DFT results

compound; space group; case; theory; remark; highest zone-center phonon frequency [cm-1]; experiment
MnCo3Ni; R3m, rhombohedral; -; MEAM (force field); without LO-TO splitting; 276; -
fluorite calcium fluoride; -; -; PBE; without LO-TO splitting; 307; highest zone-centre phonon 323 cm⁻¹ (fluorite, single crystal, 300 K, Raman spectroscopy)
HfZr2TiSe8; P-4m2; -; MACE-MPA-0 (machine-learned potential); without LO-TO splitting; 215; -
Na2CdGe; F-43m, cubic; -; PBE; without LO-TO splitting; 184; -
MgCd2ZnS4; P3m1, trigonal; -; MACE-MPA-0+D3(BJ) (machine-learned potential); without LO-TO splitting; 358; -
Au5PdSn2; Pmm2, orthorhombic; -; SevenNet-l3i5 (machine-learned potential); "doubtful: it relaxed to a cell whose proportions differ from the given one's by over 8%; without LO-TO splitting"; 127; -
ZrZn3; Pm-3m, cubic; -; PET-OMat-S (machine-learned potential); without LO-TO splitting; 210; -
BiAlO2Te; I4mm, tetragonal; -; LDA; without LO-TO splitting; 623; -
Ce2ZrO6; P-3m1; +1.6% biaxial strain in the (0001) plane; PBE; without LO-TO splitting; 553; -
LiLuO2; R-3m, rhombohedral; -; PET-MAD-S 1.6+D3(BJ) (machine-learned potential); without LO-TO splitting; 511; -
Tl2CdTiTe4; I-42m, tetragonal; -; PBE; without LO-TO splitting; 265; -
CdGeN2; R3m; -; MACE-MPA-0 (machine-learned potential); without LO-TO splitting; 737; -
PbTiO2Se; P4/mmm, tetragonal; cell parameters taken from PbTiO2S; LDA; without LO-TO splitting; 404; -
HfGe2SiO8; Pmmm, orthorhombic; -; PBEsol; without LO-TO splitting; 905; -
Sn3Ge3N8; Pm; -; SevenNet-l3i5+D3(BJ) (machine-learned potential); without LO-TO splitting; 836; -
cubic strontium titanate; -; -; PBE; without LO-TO splitting; 509; highest zone-centre phonon 546 cm⁻¹ (cubic perovskite, earlier experimental reports)
gold(I) sulfide (Au2S); Pn-3m, cubic; -; PBE; without LO-TO splitting; 383; -
Ba2ZrTiO6; Fm-3m; +2% biaxial strain in the (001) plane, other dimensions held; PET-OMat-S (machine-learned potential); without LO-TO splitting; 702; -
CdVBiO6; P-1, triclinic; -; PET-MAD-S 1.6 (machine-learned potential); without LO-TO splitting; 904; -
SiGe; Pmma, orthorhombic; -2.4% equibiaxial strain in (100); PW91; without LO-TO splitting; 477; Si0.5Ge0.5 (diamond-type random alloy, Fd-3m): highest zone-centre phonon 490 cm⁻¹ (film, 300 K, Raman scattering)
CdO; F-43m; -1% biaxial strain in the (110) plane; PBEsol; without LO-TO splitting; 349; unstrained CdO (rocksalt, Fm-3m): highest zone-centre phonon 262 cm⁻¹ (infrared measurements)
RhRuZn2; Fm-3m, cubic; -; MACE-MPA-0 (machine-learned potential); without LO-TO splitting; 194; -
PbZn2Ge2; I4/mmm, tetragonal; -; SevenNet-0 (machine-learned potential); without LO-TO splitting; 154; -
AgLuS2; R-3m; -; vdW-DF; without LO-TO splitting; 270; -